Ca2ZnN2 in I4/mmm, -0.8% biaxial strain in the (001) plane; PET-MAD-S 1.6 (machine-learned potential); volume 15.7 Å3/atom; vs experimental value: unstrained Ca2ZnN2 (I4/mmm): volume 16.26 Å³/atom (diffraction)
CSiGe2 in P-4m2; PBEsol; volume 16.3 Å3/atom